DFT results

With r2SCAN+U, we obtain for orthorhombic NaCrO₆S in Ama2, No. 40 a volume of 13.5 Å³ per atom. In the lab, Cs3ZnCl5 (I4/mcm) shows a volume of 34.39 Å³/atom (292 K, diffraction). Calculations on Cs3ZnCl5 in I4/mcm with r2SCAN+rVV10 yield a volume of 33.1 Å³ per atom. In the lab, KO3 (I4/mcm) shows a volume of 16.35 Å³/atom (diffraction). With r²SCAN, we obtain for orthorhombic potassium oxide (KO₃) in Imm2, No. 44 a volume of 18.5 Å³ per atom. Calculations on tetragonal thallium copper telluride (TlCuTe) in P4/nmm, No. 129 with r²SCAN yield a volume of 26.8 Å³ per atom. Experimentally, Mg3Au (P-3c1) has a volume of 19.73 Å³/atom (diffraction). Calculations on Mg3Au in P-3c1 with r²SCAN yield a volume of 19.9 Å³ per atom. Calculations on monoclinic Sc₂GeF₈ in C2/m, No. 12 with r2SCAN+rVV10 yield a volume of 14.9 Å³ per atom. With r2SCAN+U, we obtain for monoclinic terbium manganese molybdenum oxide (TbMnMoO₆) in C2/m, No. 12 a volume of 11.7 Å³ per atom. Calculations on hexagonal BaAgSn intermetallic in P6₃/mmc, No. 194 with r²SCAN yield a volume of 32.9 Å³ per atom. Calculations on tetragonal WMn₆Ir₆ intermetallic in I4/mmm, No. 139 with r²SCAN yield a volume of 14.0 Å³ per atom. Calculations on monoclinic ThOF₂ in P2₁/c, No. 14 with PBE yield a volume of 15.6 Å³ per atom. In the lab, CrS (P63/mmc) shows a volume of 14.81 Å³/atom (diffraction). With r2SCAN+rVV10, we obtain for cubic chromium sulfide (CrS) in Fm3̄m, No. 225 a volume of 15.9 Å³ per atom. Calculations on orthorhombic lithium cobalt nitride (LiCoN) in Pnma, No. 62 with r²SCAN yield a volume of 9.2 Å³ per atom. With r²SCAN, we obtain for hexagonal W₂Ta₃Ge₃C in P6₃/mcm, No. 193 a volume of 14.6 Å³ per atom. Measurements on CuUPO (P4/nmm) find a volume of 14.70 Å³/atom (153 K, diffraction). Calculations on tetragonal CuUPO in P4/nmm, No. 129 with r2SCAN+rVV10 yield a volume of 14.7 Å³ per atom. Calculations on trigonal hafnium copper phosphide (Hf₃Cu₂P₄) in P3̄m1, No. 164 with r²SCAN yield a volume of 16.7 Å³ per atom. Calculations on RbPd3S2 in C2/m with r2SCAN+rVV10 yield a volume of 19.8 Å³ per atom. Calculations on monoclinic yttrium iron oxide (YFe₂O₄) in C2/m, No. 12 with r2SCAN+U yield a volume of 12.6 Å³ per atom. When Cr3Os (Pm-3n) is measured, the volume is 12.85 Å³/atom (diffraction). With PBE, we obtain for Cr3Os in Pm-3n a volume of 12.5 Å³ per atom. With r²SCAN, we obtain for trigonal Be₃B₂O₆ in P31m, No. 157 a volume of 7.2 Å³ per atom. Experiment gives LiFeAs (P4/nmm) a volume of 14.94 Å³/atom (100 K, diffraction). Calculations on orthorhombic lithium iron arsenide (LiFeAs) in Pnma, No. 62 with r²SCAN yield a volume of 15.2 Å³ per atom. Calculations on tetragonal Ni₂Sr₃O₅F₂ in I4/mmm, No. 139 with r²SCAN yield a volume of 12.7 Å³ per atom. With r²SCAN, we obtain for Mg5Au5Sn7 in R3m a volume of 23.8 Å³ per atom. Calculations on tetragonal gadolinium nickel iridium silicide (GdNiIrSi₂) in I4̄m2, No. 119 with r²SCAN yield a volume of 15.9 Å³ per atom. With PBE, we obtain for tetragonal ZnCsSbAs in P4/nmm, No. 129 a volume of 32.4 Å³ per atom. Calculations on LiBaBi in P63/mmc with r2SCAN+rVV10 yield a volume of 33.0 Å³ per atom. With r2SCAN+U, we obtain for tetragonal cesium potassium nickel fluoride (CsKNi₂F₆) in P4/mmm, No. 123 a volume of 13.8 Å³ per atom. Calculations on orthorhombic strontium cobalt iron oxide (Sr₄Co₂Fe₂O₁₁) in Immm, No. 71 with r²SCAN yield a volume of 12.0 Å³ per atom. With r²SCAN, we obtain for cubic SnSe₂O₆ in Pa3̄, No. 205 a volume of 15.4 Å³ per atom. With r²SCAN, we obtain for tetragonal Cs₂Mg₅Pb₃ intermetallic in P4/nmm, No. 129 a volume of 33.5 Å³ per atom. With PBE, we obtain for Co6Fe3S8 in R-3m a volume of 13.8 Å³ per atom. With r2SCAN+rVV10, we obtain for rhombohedral cesium lutetium zinc selenide (CsLuZn₃Se₅) in R3m, No. 160 a volume of 25.7 Å³ per atom. With r²SCAN, we obtain for hexagonal scandium nickel germanide (Sc₂Ni₃Ge) in P6₃/mmc, No. 194 a volume of 14.0 Å³ per atom.